Computed values

## YIF8 (P-1, no. 2)
r²SCAN+rVV10 results
average volume per atom: 13.8 Å3/atom

## InAlNbTe5 (P-1, no. 2)
r²SCAN+rVV10 results
formation energy: -0.45 eV/atom

## RhC2O5 (Pca21)
HSE06+D3 results
theoretical direct band gap: 2.76 eV
density: 3.18 g cm⁻³

## Cu3O2 (Cmmm, no. 65)
DFT (r2SCAN) results
theoretical band gap E_g: 0.20 eV

## Mn2Ni3Ga (P-3m1, no. 164)
DFT (r2SCAN) results
average volume per atom: 12.2 Å3/atom

## Pt3P4 (Pbca, no. 61)
r²SCAN+rVV10 results
density: 10.30 g cm⁻³
formation energy with respect to competing phases: 277 meV atom⁻¹
atomization energy per atom: 5.08 eV/atom
DOS at the Fermi level: 0.17 per eV per atom

## SrSeS2(111) surface (P-421m, no. 113)
r²SCAN+rVV10 results
surface energy: 0.54 J/m2

## FeS (Pnma, no. 62)
r²SCAN+rVV10 results
average volume per atom: 18.6 Å3/atom
experiment: FeS (P-62c): volume 15.11 Å³/atom (diffraction)

## MgMn3Ni4 (P4/mmm, no. 123)
DFT (r2SCAN) results
compression modulus: 136 GPa

## CaCu3Ge4O12 (Im-3, no. 204)
r²SCAN+U results
rigidity modulus: 140 GPa
modulus of elasticity: 351 GPa

## AlCr7O12 (R-3, no. 148)
r²SCAN+U results
maximum local magnetic moment: 2.44 μ_B
saturation magnetisation μ_0M_s: 0.00 T
energy change from FM to the most stable non-FM ordering: -51 meV per magnetic atom

## InZrN (P3m1, no. 156)
DFT (r2SCAN) results
density: 7.13 g cm⁻³
formation energy with respect to competing phases: 130 meV atom⁻¹
atomization energy per atom: 5.46 eV/atom
DOS at the Fermi level: 0.27 per eV per atom

## Ti2TcO6(001) surface (P2/m, no. 10)
DFT (r2SCAN) results
surface energy: 0.96 J/m2

## Ta2VO7 (P21, no. 4)
r²SCAN+U+rVV10 results
remark: the magnetic order is undecided
maximum local magnetic moment: 1.50 μ_B
saturation magnetisation μ_0M_s: 0.10 T
energy change from FM to the most stable non-FM ordering: 0.0 meV per magnetic atom

## LiRh2Ga (Fm-3m, no. 225)
DFT (PBEsol) results
average volume per atom: 12.6 Å3/atom

## AgInZrTe4 (P4122, no. 91)
r²SCAN+rVV10 results
net magnetic moment μ: 0.00 μB per atom